Compound & Space group & Case & Method & Calculated direct band gap [eV] & expt. \\
\hline
As4CdIn4Se(11-20) & #160 & 6.5 Å film & DFT (r2SCAN) & 1.081 & - \\
GeSi3 & Pmmn & (001) surface, 5.5 Å film, hydrogen-capped & hybrid DFT (HSE06) & 2.725 & - \\
Ag2BeS4Sn(100) & #121 & 13.1 Å film & hybrid DFT (HSE06) & 1.772 & - \\
BaO3PtSr(100) & #12 & 19.4 Å film & hybrid DFT (HSE06) & 2.057 & - \\
Pb2S3Sn(110) & #59 & 11.7 Å film & TASK & 1.845 & - \\
AuRb3Sn4(100) & #59 & 17.7 Å film & hybrid DFT (HSE06) & 0.552 & - \\
matlockite-type BaFI(100) & #129 & 6.9 Å film & HSE06@PBE & 4.079 & - \\
CsF4Sb(100) & #5 & 15.1 Å film & r2SCAN+D3(BJ)-ATM & 4.891 & - \\
Ba2CaS3(001) & #71 & 13.0 Å film & sX-LDA & 2.630 & - \\
NaORb(100) & #129 & 10.1 Å film & SCAN & 1.403 & - \\
GaIn3P3Sb(010) & #38 & 12.5 Å film & HISS & 1.010 & - \\
YTaN2O & Pmc21 & (010) surface, 18.4 Å film & hybrid DFT (HSE06) & 3.453 & bulk YTaN2O (alloy, Pnma): band gap = 2.1 eV (diffuse reflectance) \\